Simulation summary

Formula; Space group; Case; Method; Remark; Result; measured
monoclinic MnV2S6; C2/m; -; optPBE-vdW; doubtful; "N(E) within ~0.2 eV of EF 0.399 states/eV per atom; spin polarisation of the electronic states near the Fermi level -41.96 %; maximum site-projected spin moment 1.802 Bohr magnetons"; -
Fe2Pd5; C2/c; (001) surface, 10.5 Å film; HSE06; -; "N(E) within ~0.2 eV of EF 0.380 states/eV per atom; spin polarisation of the electronic states near the Fermi level -39.51 %"; -
(100)-oriented tetragonal Ti2Ru surface; I4/mmm; 6.1 Å thin film; vdW-DF-cx; -; N(E) within ~0.2 eV of EF 1.287 states/eV per atom; -
Mg4PdZn2; R-3m; -; WC; -; N(E) within ~0.2 eV of EF 0.320 states/eV per atom; -
(110)-oriented cubic RhNiAl2 surface; Fm-3m; 16.6 Å thin film; HSE03+SOC; -; N(E) within ~0.2 eV of EF 0.436 states/eV per atom; -
(100)-oriented tetragonal TaMo surface; P4/nmm; 6.4 Å thin film; vdW-DF3-opt1; doubtful; N(E) within ~0.2 eV of EF 1.131 states/eV per atom; -
(11-20)-oriented trigonal ZrTa3Al2C2 surface; P3m1; 7.8 Å thin film; r2SCAN+SOC; -; N(E) within ~0.2 eV of EF 0.485 states/eV per atom; -
hafnium(III) nitride; -; film, in (11-20) orientation,, around 8 Å in thickness; HSE12; -; N(E) within ~0.2 eV of EF 0.201 states/eV per atom; -
(001)-oriented tetragonal CoNi2Al2 surface; I4/mmm; 14.4 Å thin film; HISS; -; N(E) within ~0.2 eV of EF 0.334 states/eV per atom; -
BaPd2Sb2; -; film, in (100) orientation,, ~7 Å thick, outermost Pd replaced by Pt; PBEsol; -; N(E) within ~0.2 eV of EF 0.630 states/eV per atom; -
(11-20)-oriented hexagonal AuGa surface; P63/mmc; 9.6 Å thin film; vdW-DF3-opt1; -; N(E) within ~0.2 eV of EF 0.434 states/eV per atom; -
tetragonal FeCoPt; I4mm; -; PBEsol; -; "N(E) within ~0.2 eV of EF 1.125 states/eV per atom; average electron speed at the Fermi level 2.969 10⁵ m/s; spin polarisation of the electronic states near the Fermi level -55.67 %; maximum site-projected spin moment 2.767 Bohr magnetons"; -
cubic ErPd2Sn; Fm-3m; -; PBEsol+SOC; -; "N(E) within ~0.2 eV of EF 2.044 states/eV per atom; maximum site-projected spin moment 2.428 Bohr magnetons; maximum on-site orbital magnetic moment (absolute value) 3.347 Bohr magnetons"; ordered moment 5.7 μB (for Er, rare-earth Mössbauer spectroscopy)
ScNi2B2C; I4/mmm; (100) surface, 10.0 Å film; LDA; -; N(E) within ~0.2 eV of EF 0.530 states/eV per atom; -
tetragonal MoFePtNi; I-4m2; -; BEEF-vdW; -; "N(E) within ~0.2 eV of EF 1.036 states/eV per atom; average electron speed at the Fermi level 2.653 10⁵ m/s; spin polarisation of the electronic states near the Fermi level -28.01 %; maximum site-projected spin moment 2.246 Bohr magnetons"; -
RhPt2Ni2Al5; P4/mmm; (110) surface, 4.2 Å film; r2SCAN+rVV10; -; N(E) within ~0.2 eV of EF 0.559 states/eV per atom; -
Ti6WAl5; Cmmm; (010) surface, 18.5 Å film; PBEsol; -; N(E) within ~0.2 eV of EF 0.996 states/eV per atom; -
hexagonal LaIrSn; P-62m; -; r2SCAN; -; N(E) within ~0.2 eV of EF 0.622 states/eV per atom; -
(10-10)-oriented trigonal RhPt2Ga2 surface; P-3m1; 10.7 Å thin film; HSE06; -; N(E) within ~0.2 eV of EF 0.199 states/eV per atom; -
(010)-oriented monoclinic Ag2Cu3In surface; Cm; 7.6 Å thin film; r2SCAN; doubtful; N(E) within ~0.2 eV of EF 0.338 states/eV per atom; -
(100)-oriented tetragonal Au3InSb2 surface; I4/mmm; 7.9 Å thin film; r2SCAN+D3(BJ); doubtful; N(E) within ~0.2 eV of EF 0.541 states/eV per atom; -
Fe4Pd4Ni5; I4/m; (100) surface, 14.0 Å film; AM05; -; "N(E) within ~0.2 eV of EF 0.848 states/eV per atom; spin polarisation of the electronic states near the Fermi level -67.83 %; maximum site-projected spin moment 3.174 Bohr magnetons"; -
(100)-oriented orthorhombic Ta2Rh3 surface; Fdd2; 9.4 Å thin film; PBEsol; -; N(E) within ~0.2 eV of EF 0.946 states/eV per atom; -
(100)-oriented orthorhombic Ni2SnSb surface; Pmmn; 11.9 Å thin film; LDA; -; N(E) within ~0.2 eV of EF 0.601 states/eV per atom; -
hexagonal ScZnIn; P63mc; -; PBEsol; -; "N(E) within ~0.2 eV of EF 0.280 states/eV per atom; G_VRH 55.26 GPa; Young's modulus E in the Hill approximation 134.7 GPa; elastic modulus C11 162.3 GPa; elastic modulus C12 60.18 GPa; elastic modulus C13 41.29 GPa"; -
LaHfRh2; P4/mmm; -; r2SCAN+SOC; -; "N(E) within ~0.2 eV of EF 0.762 states/eV per atom; average electron speed at the Fermi level 3.373 10⁵ m/s"; -
(010)-oriented orthorhombic ZrMoN2 surface; Pnma; 7.6 Å thin film; PBEsol; -; N(E) within ~0.2 eV of EF 0.448 states/eV per atom; -
tetragonal Ba2SnBi2; P4/mbm; -; LDA; doubtful; N(E) within ~0.2 eV of EF 0.535 states/eV per atom; -
(001)-oriented tetragonal AuAl8 surface; I4/mmm; 4.0 Å thin film; PBEsol; -; N(E) within ~0.2 eV of EF 0.491 states/eV per atom; -
(110)-oriented tetragonal Ta8Sn surface; I4/mmm; 20.8 Å thin film; PBEsol; -; N(E) within ~0.2 eV of EF 1.049 states/eV per atom; -
(100)-oriented tetragonal Mg6AgAl surface; I4/mmm; 11.2 Å thin film; LDA; -; N(E) within ~0.2 eV of EF 0.438 states/eV per atom; -
(10-10)-oriented hexagonal La3RhIn3Sn2 surface; P-62m; 6.6 Å thin film; r2SCAN+SOC; -; N(E) within ~0.2 eV of EF 0.639 states/eV per atom; -